DFT results

Calculations on the (001) surface of FeTi2S4 (space group C2/m) (15.2 Å film) with PBEsol (remark: doubtful) yield a vacuum work function of 5.04 eV.
With PBEsol, we obtain for a (0 0 1)-oriented surface of HfTa2Si6 (space group C222) (13.3 Å film) a vacuum work function of 4.26 eV.
With PBEsol, we obtain for a (1 1 0)-oriented surface of VW2Si6 (space group Immm) (8.8 Å film) a vacuum work function of 5.04 eV.
Calculations on a (1 0 0)-oriented surface of η2-AlCu (18.7 Å film) with r2SCAN yield a vacuum work function of 3.95 eV.
With PBE, we obtain for a (1 1 0)-oriented surface of L21 NbRu2Al (8.7 Å film) a vacuum work function of 4.47 eV.
With PBE, we obtain for a (0 0 1)-oriented surface of InGaBi2 (space group P4_2/nmc) (19.7 Å film) a vacuum work function of 4.40 eV.
Calculations on a (0 0 1)-oriented surface of θ-CuGa2 (space group P4/mmm) (11.5 Å film) with rSCAN yield a vacuum work function of 4.90 eV.
With PBEsol, we obtain for the (100) surface of SnSi2CGe2 (space group Imm2) (5.4 Å film) a vacuum work function of 4.73 eV.
Calculations on a (010)-cut slab of ZrNi (about 15 Å thick, with Ti for the outermost Zr) with PBEsol yield a vacuum work function of 4.07 eV.
Calculations on a (0 1 0)-oriented surface of In2Sn (space group C2/m) (6.7 Å film) with PBEsol yield a vacuum work function of 4.06 eV.
With PBE, we obtain for a (11-20)-oriented surface of HfMoN2 (space group P-6m2) (4.5 Å film) a vacuum work function of 3.69 eV.
Calculations on a (1 0 0)-oriented surface of CoPtGe2 (space group Pmn2_1) (5.4 Å film) with revPBE yield a vacuum work function of 4.53 eV.
Calculations on a (1 0 0)-oriented surface of NiFe (space group P4/nmm) (7.5 Å film) with PBE yield a vacuum work function of 4.21 eV.
With PBEsol, we obtain for the (10-10) surface of MnPdTe2 (space group P-3m1) (14.3 Å film) a vacuum work function of 4.84 eV.
With PBEsol, we obtain for a (0 0 1)-oriented surface of Hf2TiN3 (space group Immm) (18.7 Å film) a vacuum work function of 3.62 eV.
Calculations on a 2D slab of HfVSe4 (space group P2/m) (1 layer) with PBEsol yield a vacuum work function of 5.45 eV.
With optB88-vdW, we obtain for the (001) surface of IrTe2 (space group C2/m) (9.0 Å film) a vacuum work function of 4.58 eV. In experiments on IrTe2 (P-3m1), the work function is 5.3 eV (single crystal, (001) face, 298 K, photoemission secondary-electron edge).
With r2SCAN, we obtain for a (10-10)-oriented surface of SiAl2 (space group P-3m1) (22.2 Å film) a vacuum work function of 4.26 eV.
With PBE, we obtain for the (110) surface of Mg2PtAg (space group P4/mmm) (6.6 Å film) a vacuum work function of 4.03 eV.
With r2SCAN, we obtain for a (100)-cut slab of MnFeB2 (about 7 Å thick (on the ordered crystal's own axes), with Ru for the outermost Fe) a vacuum work function of 4.76 eV.
With PBE, we obtain for a (0 1 0)-oriented surface of WMoO4 (space group Cmmm) (10.5 Å film) a vacuum work function of 5.16 eV.
With PBE, we obtain for a 2D slab of WMoO6 (space group Amm2) (1 layer) (remark: doubtful) a vacuum work function of 8.05 eV.
Calculations on the (100) surface of Ag2NiSn (space group P4/nmm) (4.2 Å film) with r2SCAN yield a vacuum work function of 4.21 eV.
With LDA, we obtain for a (1 0 0)-oriented surface of BeAgGaS3 (space group P-1) (4.9 Å film) a vacuum work function of 5.39 eV.